Calculations on triclinic Bi3SbS4Br4 (space group P1) (+2.4% (100) biaxial strain, out-of-plane dimension fixed) with B1WC yield a theoretical lowest direct band-gap energy E_dir of 2.559 eV.

Calculations on PbS2 (space group R-3m) (on the lattice of SnS2) with DFT (LDA) (remark: doubtful: the gap is so narrow that the bands may be crossed or inverted) yield a theoretical lowest direct band-gap energy E_dir of 0.215 eV.

With DFT-PBEsol, we obtain for tetragonal YGaN2 (space group P-4m2) (uniaxial strain ∥ [100]: +1%) a theoretical lowest direct band-gap energy E_dir of 1.707 eV.

Calculations on orthorhombic Sb2Te5 (space group Fdd2) with GW (G0W0@PBEsol) yield a theoretical lowest direct band-gap energy E_dir of 1.075 eV.

With HISS, we obtain for tetragonal Cu3AsS4 (space group I-42m) (remark: doubtful) a theoretical lowest direct band-gap energy E_dir of 1.322 eV. When it is measured, the band gap is 1.2 eV.

Calculations on monoclinic SrZnWO5 (space group C2/c) with HISS yield a theoretical lowest direct band-gap energy E_dir of 4.840 eV, a polycrystalline shear modulus in the Voigt-Reuss-Hill approximation of 43.28 GPa, an E_VRH of 115.2 GPa, a Voigt-Reuss-Hill Poisson ratio ν_VRH of 0.331, a longitudinal wave velocity of the polycrystalline aggregate of 5.175 km/s and a shear sound speed (polycrystalline) of 2.601 km/s.

Calculations on Cs2YLuS4 (space group P-3m1) with HSE12 yield a theoretical lowest direct band-gap energy E_dir of 4.195 eV.

With M06-SX, we obtain for hexagonal PdO2 (space group P63mc) (+1% (0001) biaxial strain) a theoretical lowest direct band-gap energy E_dir of 3.371 eV.

With HSE06+D3(BJ), we obtain for Hf2PtSe3Te3 (space group Cm) (-2% uniaxial strain along [010]) a theoretical lowest direct band-gap energy E_dir of 0.766 eV.

Calculations on trigonal Ga2AlP2As (space group P3m1) (+3.6% (0001) biaxial strain, out-of-plane dimension fixed) with DFT-HSE06 yield a theoretical lowest direct band-gap energy E_dir of 1.689 eV.

With B3LYP, we obtain for InAl5N6 (space group P31m) a theoretical lowest direct band-gap energy E_dir of 4.899 eV.

Calculations on Rb4MgP2 (space group R-3m) with HSEsol yield a theoretical lowest direct band-gap energy E_dir of 1.204 eV and a directional harmonic mean hole mass ⟨1/mh*⟩⁻¹ of 2.078 m_0.